Calculated properties

| crystal | space group | system | theory | remark | volume [Å³/atom] | experiment |
|---|---|---|---|---|---|---|
| CuSn2 | #225 | - | rSCAN | - | 22.2 | - |
| Ti2V3Cu | #166 | - | HSEsol | - | 13.8 | - |
| MgSbAlTe4 | #82 | - | PBE0 | - | 35.2 | - |
| MgPt2Al | #123 | +0.5% strain applied along the [001] axis | LAK | - | 15.2 | - |
| tetragonal BaTiO3 | P4mm | -2.4% uniaxial strain along [110] | CHGNet 0.3.0 (machine-learned potential) | - | 13.4 | unstrained BaTiO3 (P4mm): volume = 12.81 Å³/atom (298 K, diffraction) |
| Sr2CaMgCl8 | #71 | - | PBEsol | - | 28.5 | - |
| YLuN2 | #164 | at a pressure of 16 GPa | optB88-vdW | - | 13.0 | - |
| TiMoGe | #62 | -1% strain applied along the [010] axis | r2SCAN | - | 15.7 | - |
| CBrAs | #160 | - | HSE06+D3 | - | 33.8 | - |
| Ge5H10N2Te2 | #15 | at a pressure of 6 GPa | r²SCAN+rVV10 | - | 12.5 | - |
| WIr2Co | I4/mmm | - | PBEsol | - | 13.6 | - |
| Ti10Mn8FeMo | #139 | - | r2SCAN | doubtful: the cells may be in different spin or electronic states, so their differences needn't come from the stated change | 13.2 | - |